Simulation summary

formula  space group  system  method  remark  result  expt.
Al2 N1 P1  Pmn2₁, #31  -  r²SCAN0  -  calculated smallest direct gap 2.027 eV  -
CuGaSe2  P-4m2  -  PET-OMAD-S (machine-learned potential)  without LO-TO splitting  highest zone-center phonon 253 cm⁻¹  CuGaSe2 (I-42d): highest zone-centre phonon = 257 cm⁻¹ (polarised infrared reflectivity)
ordered GaP₀.₈Sb₀.₂  R3m, #160  pressure: 3 GPa  SG4  without LO-TO splitting  highest zone-center phonon 386 cm⁻¹  -
scheelite SrWO4  I41/a  +1.6% uniaxial strain along [110]  r²SCAN  -  static dielectric constant 8.8  unstrained SrWO4 (scheelite, I41/a): static permittivity = 8.1 (ceramic, microwave frequency)
Br1 Cs1 H2 Sn1  Cm, #8  -  PET-MAD-S 1.6 (machine-learned potential)  -  lowest optical phonon at the zone centre (negative if imaginary) 36.33 cm⁻¹  -
Cr1 Rb1 S2  R3m, #160  (10-10) in-plane biaxial strain of -1%  HSE06  -  largest spin moment on one atom 3.042 μB; energy relative to the unstrained cell 1.721 meV/atom; mean in-plane stress, positive in tension -1.295 GPa  -
As5 Ga6 In1 Sb2  Imm2, #44  (001) in-plane biaxial strain of +2%  r²SCAN  doubtful: the gap is so narrow that the bands may be crossed or inverted  calculated smallest direct gap 0.092 eV  -
Ba2 Nb1 S2 Se2  I4/mmm, #139  -  TPSS  -  formation energy -1.71 eV per atom  -